Computed values

Q: What does PBEsol give for Mg2AgSn2 [I41/amd] (+0.75% biaxial strain in the (100) plane)?
A: The lattice constant c is 21.12 Å, the density is 5.617 g/cm³, the mean distance to the nearest neighbour is 2.817 Å, the shortest distance from Ag to its first shell of neighbours is 2.781 Å, the longest distance from Ag to its first shell of neighbours is 2.868 Å and the strain normal to the (100) plane is -0.543 %.

Q: What does WC give for Ga3AlP3As [Cm] (remark: doubtful)?
A: The mean electron mass is 0.39 m_e.

Q: What does PBE give for NiAuSn2 [P-3m1] (on the lattice of PtAuSn2)?
A: The density of states within about 0.2 eV of the Fermi level is 0.550 states/eV per atom and the mean Fermi velocity is 6.387 10⁵ m/s.

Q: What does LDA give for AsGa₆P₅ [No. 25]?
A: The energy of formation is -0.41 eV/atom.

Q: What does WC give for PbSbAsO6 [P312] (+1% biaxial strain in the (0001) plane)?
A: The energy relative to the unstrained cell is 2.403 meV/atom and the mean in-plane stress, positive in tension is 2.728 GPa.

Task: estimate the MACE-MPA-0 (machine-learned potential) result for W5Ge4Si6 [Cm].
Answer: lowest optical phonon at the zone centre (negative if imaginary) 100.4 cm⁻¹

Task: estimate the PBEsol result for CoPt [No. 221] (at 6 GPa).
Answer: density of states within about 0.2 eV of the Fermi level 1.640 states/eV per atom, mean Fermi velocity 2.367 10⁵ m/s and largest spin moment on one atom 1.946 μB
Experimentally, CoPt (P4/mmm) has an ordered moment of 1.7 μB (for Co, on a powder).

Q: What does PBEsol give for AgNSn [No. 186]?
A: The volume is 16.2 Å³/atom.